Calculated properties

Q: What does the Hubbard-I limit (on PBEsol, with multiplets scaled to measurement) give for Sm<sub>2</sub>Ni<sub>2</sub>Si<sub>2</sub>I (space group P-4m2)?
A: The f-ion oxidation state (Hubbard-I) is 3 and the energy cost of promoting an electron from the occupied bands into the f states within Hubbard-I is 1.0 eV.

Task: estimate the r2SCAN meta-GGA result for the (311) surface of La4NiCd (space group F-43m) (no spin).
Answer: E<sub>surf</sub> 0.9 J m⁻²